Calculations on Fe2CoSi (space group F-43m) (on the lattice of Fe2CoGe) with DFT-LDA yield a calculated band gap of 0.0 eV.
With DD-r2SCANH, we obtain for Ge2S5Y2 (space group P-3m1, #164) (at the lattice parameters of Ge2Bi2S5) a calculated band gap of 1.6 eV.
Calculations on Ba2Bi2S5 (space group C2/m, #12) with HSE yield a calculated band gap of 2.0 eV.
Calculations on Cl4I2K2S (space group I4/m, #87) with r2SCAN-L yield a calculated band gap of 1.4 eV.
With HSE, we obtain for SiZn2 (space group Fm-3m, #225) (under biaxial strain of -2% in the (001) plane) a calculated band gap of 0.0 eV.
With vdW-DF3-opt1, we obtain for Heusler HfNi2Al (space group Fm-3m) a calculated band gap of 0.0 eV. In experiments on it, the band gap is 0 eV (a metal, no gap).
Calculations on ordered In0.5Al0.5BP2 (space group Pmm2, #25) with GGA-PBEsol yield a calculated band gap of 0.3 eV.
With rVV10, we obtain for In2Te5 (diindium pentatelluride) (space group C2/m, #12) (+0.75% [010] uniaxial strain) a calculated band gap of 0.5 eV.
With HSE, we obtain for Ag3FO4S (space group P-43m, #215) a calculated band gap of 2.6 eV.
With HSE, we obtain for orthorhombic tridymite (silica) (space group C2221, #20) (under biaxial strain of -0.5% in the (001) plane) a calculated band gap of 7.4 eV. Measurements on unstrained SiO2 (phase not stated) find a band gap of 9.0 eV (indirect).
Calculations on Sn2Ge2S2TeSe (space group Pm) with r2SCAN+rVV10 yield a calculated band gap of 0.9 eV.
With r²SCAN, we obtain for AuSn2Zr (space group P4/mmm, #123) a calculated band gap of 0.0 eV.
With HSE, we obtain for ordered NaBeAs0.25P0.75 (space group Imm2, #44) a calculated band gap of 1.9 eV.
Calculations on F6NaRb2Tl (space group R-3, #148) with DD-PBE0 yield a calculated band gap of 8.8 eV.
Calculations on L12 Ir3Nb (+3% [111] uniaxial strain, lateral dimensions fixed) with r²SCAN yield a calculated band gap of 0.0 eV.
With r2SCANh, we obtain for Cd2AgAlTe4 (space group I-42m) (on the lattice of Mg2AgAlTe4) a calculated band gap of 2.0 eV.
With HSE, we obtain for Cd2MgS2Se (space group Imm2, #44) (under an applied pressure of 1 GPa) a calculated band gap of 2.4 eV.
With OFR2, we obtain for TiMo5Ir2 (space group P-4m2) a calculated band gap of 0.0 eV.
With r2SCAN+rVV10, we obtain for Ni2Ti3Zn3 (space group P-62m, #189) a calculated band gap of 0.0 eV.
Calculations on ordered PbSe0.5Te0.5 (space group R-3m, #166) (under biaxial strain of +1.5% in the (0001) plane) with HISS+SOC (remark: doubtful: the gap is so narrow that the bands may be crossed or inverted) yield a calculated band gap of 0.1 eV. In the lab, unstrained PbSe0.5Te0.5 (alloy, Fm-3m) shows a band gap of 0.3 eV (300 K, optical gap).
Calculations on CuNiRhZr (space group Pmmm, #47) with rSCAN yield a calculated band gap of 0.0 eV.
Calculations on CuIO6Sr (space group P312, #149) (+0.75% [1-100] uniaxial strain) with GGA-PBEsol (remark: doubtful: two programs disagree under PBEsol) yield a calculated band gap of 0.4 eV.
Calculations on AgNiP (space group P4/nmm, #129) with HSE yield a calculated band gap of 0.0 eV.
Calculations on AuCs2F6Li (space group I4/mmm, #139) (+4.5% shear, axes [110] and [001]) with HSE yield a calculated band gap of 3.7 eV.
Calculations on AsB2P (space group Pmc21, #26) with DFT-LDA yield a calculated band gap of 0.9 eV.
Calculations on Ni2AlSi (space group Fm-3m) with GGA-PBEsol yield a calculated band gap of 0.0 eV.
Calculations on CuC2N3 (copper(I) dicyanamide) (space group Cmcm, #63) (under biaxial strain of +1% in the (001) plane) with r2SCAN+D3(BJ) yield a calculated band gap of 2.4 eV.
Calculations on FeGaHfIr (space group F-43m, #216) with HISS yield a calculated band gap of 1.6 eV.
Calculations on IrSbTe (space group P213, #198) with TASK yield a calculated band gap of 1.2 eV.
Calculations on MgCdZn2S4 (space group P-42m) (+2% biaxial strain in the (001) plane) with MS2 yield a calculated band gap of 2.3 eV.
Calculations on AlAs3BIn (space group P3m1, #156) with MS0 yield a calculated band gap of 0.0 eV.
Calculations on Ga4Si3GeTe4 (space group Cm) with rVV10 yield a calculated band gap of 0.2 eV.